Simulation summary

Experimentally, unstrained YSi2 (P6/mmm) has a volume of 17.71 Å³/atom (diffraction).
Task: estimate the HISS result for ThSi2-type YSi2 (I41/amd) (+0.5% biaxial strain in the (001) plane).
Answer: V/N 19 Å³ per atom

Q: What does DFT-r2SCAN give for GaSiP (R3m, No. 160)?
A: The V/N is 20 Å³ per atom.

In experiments on unstrained VNi2 (Immm), the volume is 11.57 Å³/atom (diffraction).
Task: estimate the DFT-PBEsol result for Pt2Mo-type VNi2 (Immm) (-2.4% biaxial strain in the (001) plane).
Answer: V/N 11 Å³ per atom

Task: estimate the DFT-PBEsol result for ordered Sr0.75Ca0.25Te (Cmmm, No. 65).
Answer: V/N 35 Å³ per atom

Task: estimate the HSEsol+SOC result for Sn3Bi2Se6 (P-31m).
Answer: V/N 28 Å³ per atom

Q: What does DFT-PBEsol give for AuP2 (P21/c, No. 14)?
A: The V/N is 18 Å³ per atom.

Q: What does LAK give for AuAgCu2 (P4/mmm)?
A: The V/N is 16 Å³ per atom.

Q: What does DFT-PBEsol give for InAl4AsSb4 (R3m, No. 160) (-0.75% uniaxial strain along [11-20])?
A: The V/N is 29 Å³ per atom.

Q: What does DFT-r2SCAN give for AuNiIn (F-43m)?
A: The V/N is 19 Å³ per atom.

Q: What does DFT-PBEsol give for ordered Ta0.5Nb0.5N (Pmc21, No. 26)?
A: The V/N is 13 Å³ per atom.

Q: What does PET-MAD-S 1.6 (machine-learned potential) give for MgCd2S2Se (I-4m2, No. 119) (+0.8% biaxial strain in the (001) plane)?
A: The V/N is 26 Å³ per atom.

Q: What does DFT-r2SCAN give for Cu2MnTiS2Se2 (Fmm2, No. 42) (remark: not the ground state)?
A: The V/N is 21 Å³ per atom.

Experiment gives KZnF3 (Pm-3m) a volume of 13.29 Å³/atom (diffraction).
Task: estimate the DFT-PBEsol result for perovskite potassium zinc fluoride.
Answer: V/N 13 Å³ per atom

Q: What does rigid-ion Morse (force field) give for BaMgO2 (P4/nmm, No. 129) (at 4 GPa)?
A: The V/N is 15 Å³ per atom.

Task: estimate the DFT-PBEsol result for Cd2Pb2AsP2Sb (C2).
Answer: V/N 29 Å³ per atom

Task: estimate the EAM (force field) result for TiNiPd2 (P4/mmm) (at 3 GPa).
Answer: V/N 14 Å³ per atom

Task: estimate the PET-OMAD-S (machine-learned potential) result for SnSi3Ge3C (Cm, No. 8).
Answer: V/N 19 Å³ per atom

Q: What does DFT-PBEsol give for Sr2AlO4 (I4/mmm, No. 139)?
A: The V/N is 13 Å³ per atom.

Q: What does r²SCAN+rVV10 give for In2ZrF6 (P-3m1, No. 164) (-3.6% biaxial strain in the (0001) plane)?
A: The V/N is 17 Å³ per atom.

Task: estimate the DFT (LDA) result for Sb4Se3 (R-3m) (+2% uniaxial strain along [1-100]).
Answer: V/N 27 Å³ per atom

Task: estimate the DFT-PBEsol result for BaSrI2Cl2 (R3m, No. 160).
Answer: V/N 37 Å³ per atom

Q: What does DFT-PBEsol give for SrRhGeSi2 (I4mm, No. 107)?
A: The V/N is 18 Å³ per atom.

Task: estimate the DFT-r2SCAN result for CuCNTe (R3m, No. 160).
Answer: V/N 23 Å³ per atom

Task: estimate the DFT-PBEsol result for Ba6Sn2PbGe3 (C2, No. 5).
Answer: V/N 35 Å³ per atom

Q: What does PBEsol+U give for MgZnHfO4 (Cm)?
A: The V/N is 13 Å³ per atom.

Q: What does OFR2 give for Sc4AlN5 (Immm)?
A: The V/N is 11 Å³ per atom.

Experimentally, unstrained VCoSi (Pnma) has a volume of 12.23 Å³/atom (293 K, diffraction).
Q: What does DFT-PBEsol give for VCoSi (F-43m, No. 216) (+2.4% biaxial strain in the (001) plane)?
A: The V/N is 13 Å³ per atom.

Q: What does PET-OMAD-S (machine-learned potential) give for La3TaO7 (C2221, No. 20)?
A: The V/N is 15 Å³ per atom.

Q: What does DFT-r2SCAN give for Fr2RbH3 (I4/mmm, No. 139)?
A: The V/N is 32 Å³ per atom.

In experiments on V3Sn (Pm-3n), the volume is 15.23 Å³/atom (diffraction).
Q: What does TM give for A15 V3Sn?
A: The V/N is 15 Å³ per atom.

Q: What does DFT-PBEsol give for NaLiCa2AsP (Pm, No. 6) (2 + 2 superlattice)?
A: The V/N is 25 Å³ per atom.

Q: What does MS-PBEl give for ZrZn2Ga (Fm-3m, No. 225)?
A: The V/N is 17 Å³ per atom.